1. cubic antiperovskite Ca₃SnO: r2SCAN lattice constant a 4.817 Å, mass density 3.788 g cm⁻³, mean nearest-neighbour distance 2.608 Å [lab value: a = 4.83 Å (cubic antiperovskite)]
2. Cd3 Mg1 Se1 Te3 (space group Pmm2, no. 25): PBEsol directionally averaged hole effective mass (harmonic mean) 0.211 m_e, Hill shear modulus 13.62 GPa, E_Hill 36.89 GPa, polycrystalline Poisson's ratio ν (Hill average) 0.354, polycrystalline longitudinal elastic wave velocity vl 3.377 km s⁻¹
3. In2 S3 Sb2 Te3 (space group R-3m, no. 166): optB88-vdW calculated bandgap energy 0.00 eV
4. Al1 In6 N7 (space group I-4m2, no. 119): r2SCAN (remark: doubtful: two programs disagree under PBEsol) formation energy from the elements -0.27 eV/atom
5. AlB2-type HfB₂: r2SCAN lattice constant a 3.136 Å, lattice parameter c 3.480 Å, mass density 11.21 g cm⁻³, mean nearest-neighbour distance 2.044 Å [lab value: a = 3.141, c = 3.47 Å (ZrB2 type, hexagonal, X-ray diffraction), density 11.19 g/cm³ (hexagonal, theoretical density)]
6. rutile HfO₂, -2% biaxial strain in the (001) plane: PBEsol strain energy 12.61 meV atom⁻¹, average in-plane normal stress (+ tensile, − compressive) -8.055 GPa
7. Al2 Ba2 Cu1 (space group R-3m, no. 166): r2SCAN N(E) within ~0.2 eV of EF 0.844 states/eV per atom, free-carrier plasma energy averaged over all directions 3.319 eV, intraband plasma energy for polarisation parallel to the basal plane 3.704 eV, free-carrier plasma energy in the c direction 2.367 eV, directionally averaged resistivity–mean free path product 20.40 10⁻¹⁶ Ω m², (ρλ)_ab 17.34 10⁻¹⁶ Ω m²
8. Ag2Ga2SSe3 (space group C2): PET-OMat-S (machine-learned potential) atomic volume 24.8 Å^3/atom